{"compound": "KLaBr4", "space_group": "P4/mmm", "method": "HSE06", "calculated band gap [eV]": 4.12}
{"compound": "Fe3PtNi2", "space_group": "Cmmm", "method": "PBEsol", "calculated band gap [eV]": 0.00}
{"compound": "ordered SrS0.25Se0.75", "space_group": "P4/mmm", "method": "r2SCAN-L", "calculated band gap [eV]": 2.55}
{"compound": "tellurite (TeO2)", "system": "at 6 gigapascals", "method": "DD-r2SCANH", "remark": "doubtful: the step to a band edge, which was taken from another method's bands, may not hold here", "calculated band gap [eV]": 3.58, "measured": "TeO2 (Pbca) at ambient pressure: optical gap = 3.7 eV (optical absorption)"}
{"compound": "MgBeZn4S6", "space_group": "Cm", "system": "uniaxial strain ε = -1% along [100]", "method": "GW (G₀W₀@HSE06)", "calculated band gap [eV]": 4.49}
{"compound": "CsScS2", "space_group": "P63/mmc", "system": "at 2 gigapascals", "method": "LDA", "calculated band gap [eV]": 1.29}
{"compound": "PtSi4", "space_group": "Ccce", "system": "at 5 GPa", "method": "HSE12s", "calculated band gap [eV]": 0.00}
{"compound": "wolframite-type GaTaO4", "space_group": "P2/c", "method": "r2SCAN", "calculated band gap [eV]": 4.09, "measured": "band gap = 4.61 eV (powder, diffuse reflectance)"}
{"compound": "BaGe3O4", "space_group": "P-62c", "method": "WC", "calculated band gap [eV]": 2.00}
{"compound": "Pb3Ni2Se5", "space_group": "Cmmm", "method": "HSE06", "calculated band gap [eV]": 0.00}
{"compound": "Na4TeO5", "space_group": "I4", "method": "DSH", "calculated band gap [eV]": 5.96}
{"compound": "GaInO3", "space_group": "P2/m", "method": "SCAN0", "calculated band gap [eV]": 3.29, "measured": "GaInO3 (β-Ga2O3 type, C2/m): band gap = 3.3 eV (approximate)"}
{"compound": "Na2SrBe2F8", "space_group": "R-3m", "system": "sheared by +3.6% between the [11-20] and [1-100] axes", "method": "HSE06", "calculated band gap [eV]": 9.39}
{"compound": "ordered ScGa2Al0.5In0.5O6", "space_group": "C2", "system": "+2% strain along [100], no Poisson relaxation", "method": "HSE06", "calculated band gap [eV]": 4.38}
{"compound": "A15 Cr3Ir", "system": "-1.5% biaxial strain parallel to (001)", "method": "PBEsol", "calculated band gap [eV]": 0.00, "measured": "unstrained Cr3Ir (Pm-3n): band gap = 0 eV (a metal, no gap)"}
{"compound": "MnPt2Al", "space_group": "Cmmm", "system": "under biaxial strain of +3% in the (010) plane, other dimensions fixed", "method": "r2SCAN", "remark": "not the ground state", "calculated band gap [eV]": 0.00}
{"compound": "TiFe3Al2", "space_group": "P4/mmm", "method": "PBEsol+DMFT", "calculated band gap [eV]": 0.00}
{"compound": "coronene (C24H12)", "system": "at 3 gigapascals", "method": "HSE06+D3(BJ)", "calculated band gap [eV]": 2.75, "measured": "C24H12 (P21/c): optical gap = 2.8 eV (film, 100 nm, electron energy-loss spectroscopy)"}
{"compound": "BiPSe3", "space_group": "P21/m", "system": "on the lattice of BiAsSe3", "method": "PBE0", "calculated band gap [eV]": 1.36}
{"compound": "LaHfSbO6", "space_group": "P312", "system": "-0.5% biaxial strain parallel to (11-20)", "method": "PBEsol0", "calculated band gap [eV]": 5.82}
{"compound": "SiH4", "space_group": "I-43m", "system": "-2.4% biaxial strain parallel to (111)", "method": "revPBE0", "calculated band gap [eV]": 9.02}
{"compound": "PuRh3", "space_group": "Pm-3m", "system": "+3% biaxial strain parallel to (110)", "method": "LAK", "calculated band gap [eV]": 0.00, "measured": "unstrained PuRh3 (AuCu3 type, Pm-3m): band gap = 0 eV (metallic, no gap)"}
{"compound": "He", "space_group": "Fm-3m", "method": "DD-r2SCANH", "calculated band gap [eV]": 28.54}
{"compound": "Ca2V2Ni11Pd", "space_group": "I4/mmm", "method": "PBEsol", "calculated band gap [eV]": 0.00}
{"compound": "In2Pd6B", "space_group": "Fm-3m", "method": "HSE03", "calculated band gap [eV]": 0.00}
{"compound": "SnO", "space_group": "Cmce", "method": "HSE06+D3", "calculated band gap [eV]": 2.12, "measured": "SnO (P4/nmm): band gap = 0.7 eV"}
{"compound": "AgAu2AsS4", "space_group": "Pmn21", "method": "B1WC", "calculated band gap [eV]": 1.75}
{"compound": "Ni3Ge", "space_group": "P63/mmc", "method": "HSE06", "calculated band gap [eV]": 0.00}
{"compound": "CaWO4", "space_group": "I41/a", "system": "sheared by +4.5% between the [110] and [001] axes", "method": "PBEsol", "calculated band gap [eV]": 3.99}
{"compound": "C2H4N2S2", "space_group": "P21/c", "method": "HSE06+D3", "calculated band gap [eV]": 3.19}
{"compound": "Mn4Cu3Al", "space_group": "Immm", "system": "at 6 gigapascals", "method": "r2SCAN", "calculated band gap [eV]": 0.00}
{"compound": "NbMoS4", "space_group": "R3m", "system": "sheared by +1.5% between the [11-20] and [1-100] axes", "method": "rVV10", "calculated band gap [eV]": 0.00}